HSE06 run on beta-K2CO3 [C2/c] finished: ΔH_f = -1.82 eV/atom; vs experiment: K2CO3 (P21/c): formation enthalpy -1151 kJ/mol, or -1.9882 eV/atom (298 K)
HSE06 run on YCa3SbTe3 [#221] finished: ΔH_f = -1.56 eV/atom
r2SCAN run on Ti2AcNaO6 [#38] finished: ΔH_f = -3.34 eV/atom
r2SCAN run on cubic Laves phase Ir2Sc finished: ΔH_f = -0.81 eV/atom; vs experiment: formation enthalpy -198.9 kJ/mol (powder, direct synthesis calorimetry)
r2SCAN run on CaCdB8O14 [Pm] finished: ΔH_f = -2.58 eV/atom
PBEsol run on ScFeC2 [P4/nmm] finished: ΔH_f = -0.34 eV/atom
r2SCAN run on Cd2BaLi3P3 [#160] finished: ΔH_f = -0.77 eV/atom
r2SCAN+rVV10 run on AuAgF4 [#140] finished: ΔH_f = -1.29 eV/atom
PBEsol run on LuBiMoO6 [Pca21] finished: ΔH_f = -2.31 eV/atom
r2SCAN run on HfNa2F6 [#14] finished: ΔH_f = -3.66 eV/atom
r2SCAN run on Ca2NCl [#166] finished: ΔH_f = -1.83 eV/atom
HSE06 run on BaTl [Pm-3m] finished: ΔH_f = -0.45 eV/atom